Calculated properties

Q: What does DFT (r2SCAN) give for SnGeSi2O8 in Pm (uniaxial strain ε = +0.8% along [001])?
A: The m_h* (harmonic average over directions) is 1.418 m_0, the total energy per atom referenced to zero strain is 0.390 meV per atom and the stress along the uniaxial loading direction (positive for tension) is 1.972 GPa.

Q: What does optB86b-vdW give for ReVTe4 in P-6m2 (P = 3 GPa)?
A: The spin polarization near the Fermi level is -33.78 % and the maximum spin magnetic moment on a single atom is 0.625 μ_B.

Q: What does DFT-PBE give for an ultrathin sheet of YLaGeI2 (biaxially strained in plane by +1.5%)?
A: The nearest-neighbor distance averaged over all atoms is 3.107 Å, the thickness between the outermost atoms is 7.218 Å, the shortest Y–neighbor distance in the first coordination shell is 2.981 Å and the largest Y–ligand distance in the first coordination shell is 3.203 Å.

Q: What does PET-MAD-S 1.6 (machine-learned potential) give for RuAlN2 in R-3m?
A: The G_Hill is 62.93 GPa, the Hill Young's modulus E_H is 175.5 GPa, the elastic stiffness coefficient c11 is 307.5 GPa, the elastic stiffness coefficient c12 is 271.6 GPa, the elastic stiffness coefficient c13 is 212.1 GPa and the elastic stiffness coefficient c33 is 509.5 GPa.

Task: estimate the GW (G0W0@LDA) result for CdI2-type tin diselenide ((0001) biaxial strain, ε = -0.5%).
Answer: computed energy gap 0.74 eV
Experimentally, unstrained SnSe2 (P-3m1) has a band gap of 1.0 eV.

Q: What does DFT (r2SCAN) give for YGaIn2N4 in Pm (uniaxial strain ε = -1% along [001])?
A: The effective mass of electrons is 0.14 m_0.

Q: What does RPBE give for YLa in P-6m2 (P = 4 GPa)?
A: The density of electronic states g(E) within roughly 0.2 eV on either side of the Fermi level is 1.443 states/eV per atom.

Task: estimate the PET-OMAD-S (machine-learned potential) result for Hf2NS in P4/mmm.
Answer: bulk modulus B 188 GPa

Task: estimate the DFT-PBE result for VGaC2 in P3m1.
Answer: cell length a 3.303 Å, unit-cell parameter c 15.53 Å, theoretical density 4.912 g/cm³ and nearest-neighbor distance averaged over all atoms 1.919 Å

Task: estimate the DFT (LDA) result for Ni2PdCoSi8 in Cm.
Answer: density of electronic states g(E) within roughly 0.4 eV on either side of the Fermi level 0.223 states/eV per atom

Task: estimate the DFT-PBE result for Al4GaBN6 in Cm (P = 6 GPa).
Answer: cell volume per atom 9.8 A^3/atom

Task: estimate the DFT-PBE result for NaLaHf2O6 in I-42m (-1% biaxial strain in the (110) plane) (remark: doubtful).
Answer: effective mass of electrons 1.26 m_0

Q: What does DFT (r2SCAN) give for SiO2 in Cc?
A: The shortest Si–neighbor distance in the first coordination shell is 1.603 Å and the largest Si–ligand distance in the first coordination shell is 1.616 Å.

Q: What does LAK give for CaCl2-type vanadium dioxide (remark: doubtful: it includes the strain energy of another functional's geometry)?
A: The E_f is -2.74 eV atom⁻¹.
When VO2 (P21/c) is measured, the formation enthalpy is -716.1 kJ/mol, or -2.474 eV/atom (298 K).

Task: estimate the r²SCAN+rVV10 result for MoTiSTe3 in P3m1 (remark: doubtful: it includes the strain energy of another functional's geometry).
Answer: E_f -0.70 eV atom⁻¹

Q: What does rSCAN give for CsSrAl7Ge in P4mm (remark: doubtful)?
A: The density of electronic states g(E) within roughly 0.2 eV on either side of the Fermi level is 0.280 states/eV per atom.

Q: What does DFT (LDA) give for BaSe3 in P-421m (-1.5% uniaxial strain along [100])?
A: The cell volume per atom is 26.0 A^3/atom.
Measurements on unstrained BaSe3 (P-421m) find a volume of 28.15 Å³/atom (diffraction).

Task: estimate the DFT-PBEsol result for cubic zirconium nitride.
Answer: bulk modulus B 270 GPa
When ZrN (Fm-3m) is measured, the bulk modulus is 248 GPa.

Q: What does DFT (r2SCAN) give for MoReO6 in P4mm (uniaxial strain ε = +2% along [100])?
A: The density of electronic states g(E) within roughly 0.2 eV on either side of the Fermi level is 0.167 states/eV per atom.

Task: estimate the DFT-PBE result for ScInAl2N4 in Ama2.
Answer: E_f -0.97 eV atom⁻¹

Task: estimate the PBE+D4 result for GaCuNaS3 in Imm2.
Answer: cell volume per atom 18.1 A^3/atom

Task: estimate the DFT (LDA) result for YCu2GaO4 in P-3m1.
Answer: computed energy gap 0.63 eV

Task: estimate the DFT-PBE result for Zr2HfCN2 in P3m1 ((11-20) biaxial strain, ε = -3%).
Answer: cell length a 3.211 Å, unit-cell parameter c 7.745 Å, theoretical density 9.405 g/cm³, nearest-neighbor distance averaged over all atoms 2.230 Å, shortest Hf–neighbor distance in the first coordination shell 2.226 Å and largest Hf–ligand distance in the first coordination shell 2.313 Å

Q: What does revPBE give for Ru2Pt2GeSi3 in Pm (remark: doubtful)?
A: The density of electronic states g(E) within roughly 0.2 eV on either side of the Fermi level is 0.103 states/eV per atom.

Task: estimate the AM05 result for Ag3Pt in Pm-3m.
Answer: cell volume per atom 16.1 A^3/atom

Task: estimate the DFT-PBE result for Ba2ZrRuO6 in Fm-3m (-3% biaxial strain in the (001) plane, other dimensions held).
Answer: density of electronic states g(E) within roughly 0.2 eV on either side of the Fermi level 0.251 states/eV per atom, spin polarization near the Fermi level -92.76 %, maximum spin magnetic moment on a single atom 1.378 μ_B and mean in-plane stress (negative in compression) -14.14 GPa

Q: What does MACE-MPA-0 (machine-learned potential) give for AlGa2Lu2N5 in I4mm?
A: The cell volume per atom is 11.3 A^3/atom.

Q: What does DFT-PBE give for cubic BaTiO3 in Pm-3m?
A: The effective mass of electrons is 0.61 m_0.
In the lab, BaTiO3 (P4mm) shows an electron mass of 6.5 m_e.

Task: estimate the PET-OMAD-S (machine-learned potential) result for PdTi2TaSi4 in Pmmm (P = 10 GPa).
Answer: cell volume per atom 13.6 A^3/atom

Task: estimate the MACE-MPA-0 (machine-learned potential) result for CdCuPb2O4 in P4/mmm.
Answer: cell volume per atom 17.0 A^3/atom

Q: What does PBE0@PBE give for GaAlIn2O6 in Imm2?
A: The computed minimum vertical band gap is 4.473 eV.

Task: estimate the WC result for MgCl2 in P42/mnm.
Answer: effective mass of electrons 0.36 m_0